Calculated properties

With PBEsol, we obtain for Ti3NiSi4 (Pm) a volume per atom of 13.7 Å³/atom.
Calculations on Nb2MoRu9 (P4/mmm) (-3% biaxial strain in the (110) plane) with PET-OMat-S (machine-learned potential) yield a total energy per atom referenced to zero strain of 44.55 meV atom⁻¹ and a mean biaxial stress (tension positive) of -16.97 GPa.
With SevenNet-l3i5 (machine-learned potential), we obtain for Ti₂PbSrO₆ (P4mm) (at p = 5 GPa) a volume per atom of 12.2 Å³/atom.
With PBE, we obtain for TiSiO₄ (R3̄m) (remark: without LO-TO splitting) an ω_max(Γ) of 1103 cm⁻¹.
Calculations on Ba2Bi2O5 (P21/c) (-1.2% biaxial strain in the (001) plane) with PBE (remark: doubtful) yield a directionally averaged hole effective mass (harmonic mean) of 1.112 m0.
With PBEsol, we obtain for SnRuSr₂O₆ (I4/m) (+1.6% [001] uniaxial strain) a volume per atom of 12.7 Å³/atom.
With r2SCAN, we obtain for ordered Mo₃Al₀.₅In₀.₅ (Pm3̄) (same cell size and shape as Nb₆AlIn) a DOS within ~0.2 eV of EF of 0.621 states/eV per atom.
Calculations on a nanosheet of ZnMgPI (uniaxially strained in-plane by +3%, normal to a shortest lattice vector) with MACE-MPA-0+D3(BJ) (machine-learned potential) yield a total energy per atom referenced to zero strain of 3.623 meV atom⁻¹ and a uniaxial stress (tension positive) of 1.154 N/m.
Experiment gives BN (hexagonal layered, P63/mmc) a smallest direct gap of 6.36 eV (film, 300 K, photocurrent excitation spectroscopy). With PBE0, we obtain for cubic BN a theoretical minimum direct band gap of 11.31 eV.
Calculations on Ni₂KF₇ (Cmmm) with r2SCAN yield a net magnetic moment μ of 0.00 Bohr magnetons per atom.
Calculations on ordered Si₀.₅Ge₀.₅ (R3̄m) (biaxially strained by +1% in the (101̄0) plane) with GFN1-xTB (tight binding) yield a total energy per atom referenced to zero strain of 2.116 meV atom⁻¹ and a mean biaxial stress (tension positive) of 1.446 GPa.
Calculations on Li2VNbO6 (Fm-3m) with revTPSS (remark: doubtful) yield a directionally averaged hole effective mass (harmonic mean) of 1.629 m0.
Calculations on W₃Ta₂ (Fmmm) with rev-vdW-DF2 yield a theoretical Eg of 0.00 eV.
With PBE, we obtain for ordered In₀.₅Ga₁.₅NAs (Pm) a ΔEf of -0.07 eV atom⁻¹.
Calculations on HfO2 (P42/nmc) (+4.5% biaxial strain in the (001) plane) with PBE yield a total energy per atom referenced to zero strain of 74.33 meV atom⁻¹ and a mean biaxial stress (tension positive) of 21.97 GPa.
Calculations on ordered W₀.₇₅Mo₀.₂₅Se₂ (Imm2) (biaxially strained by -0.8% in the (010) plane) with PBE+D3(BJ) yield a volume per atom of 19.6 Å³/atom.